Simulation summary

In₂AlGaO₆ (space group Cm, no. 8) was studied in LAK (remark: doubtful: it includes the strain energy of another functional's geometry), where its heat of formation equals -2.39 eV per atom. A neutral Si vacancy in Ge3Si3N8 (space group R-3m) (28-atom cell) was studied in GGA-PBEsol (remark: doubtful: the moment doesn't fit the electron count, so bands are partly filled on this k-mesh), where its computed maximum gap around the Fermi energy equals 1.528 eV and its computed occupied-unoccupied gap equals 0.000 eV. A neutral platinum-on-iridium antisite (Pt_Ir) in IrPtSi₂ (space group P2₁/m, no. 11) (simulation box of 32 atoms) was studied in LAK, where its mean density of states in a window of roughly ±0.4 eV centred on E_F equals 0.141 states/eV per atom. Within rSCAN, the (111) surface of K2Te (space group Fm-3m) (4.8 Å film) is found to have a computed E_g (direct) of 2.474 eV. A neutral tantalum vacancy (V_Ta) in HfTaC₂ (space group R-3m, no. 166) (relative to the pure elements, supercell of 32 atoms) was studied in r²SCAN, where its ΔE_f equals 5.60 eV. Within GFN1-xTB (tight binding), B3PN2 (space group Cmc21) is found to have a directionally averaged hole effective mass (harmonic mean) of 0.910 m₀, a polycrystalline shear modulus in the Voigt-Reuss-Hill approximation of 239.3 GPa, a polycrystalline Young's modulus (Hill) of 556.9 GPa, a maximum phonon frequency at Γ (simulation cell) of 970.9 cm-1, an E_mix (ref. BN and BP, both P63mc) of 327.8 meV/atom and a Poisson's ratio from the Hill-averaged bulk and shear moduli of 0.163. Within PET-OMat-S+D3(BJ) (machine-learned potential), Zn₂SeS (space group P-4m2, no. 115) is found to have a cell volume per atom of 21.0 Å³/atom. The (11-20) surface of AlB2P3 (space group P3m1) (5.1 Å film) was studied in GGA-PBE, where its average nearest-neighbor distance equals 2.005 Å, its film thickness t from the outermost nuclear positions equals 4.352 Å and its closest atom–atom distance equals 1.926 Å. Zn₄S₃Se (space group Cm, no. 8) was studied in optB88-vdW, where its cell volume per atom equals 21.2 Å³/atom. Experimentally, the (110) surface of Mo (Im-3m) has a work function of 4.95 eV ((110) face). The (110) surface of Mo (space group Im-3m) (11.1 Å film) was studied in WC, where its vacuum work function equals 4.59 eV. Within rev-vdW-DF2, a sheet of MnPS3 (space group C2/m) (2 layers) (remark: not the ground state) is found to have a cleaving energy of 0.29 J m⁻². Within GGA-PBEsol, NaLiCa₂H₂Si₂O₈ (space group P1, no. 1) is found to have an average bond length from Li to its 6 closest atoms of 2.291 Å. MgCd₂Zn₃O₆ (space group R3, no. 146) was studied in DFT-LDA (remark: doubtful: it includes the strain energy of another functional's geometry), where its heat of formation equals -1.70 eV per atom. A neutral selenium vacancy (V_Se) (site 1 of 5) in a sheet of Sn₃SSe₅ (relative to the pure elements, supercell of 27 atoms) was studied in PET-OMat-S (machine-learned potential), where its ΔE_f equals 1.13 eV. A neutral nitrogen vacancy (V_N) in HfNbN₂ (space group P3m1, no. 156) (relative to the pure elements, supercell of 36 atoms) was studied in DFT-LDA (remark: doubtful: it includes the strain energy of another functional's geometry), where its ΔE_f equals 4.24 eV. Within PET-OMAD-S (machine-learned potential), TlBiSeTe (space group R3m, no. 160) is found to have a lowest ω_opt(Γ) (< 0 if imaginary) of 45.83 cm-1.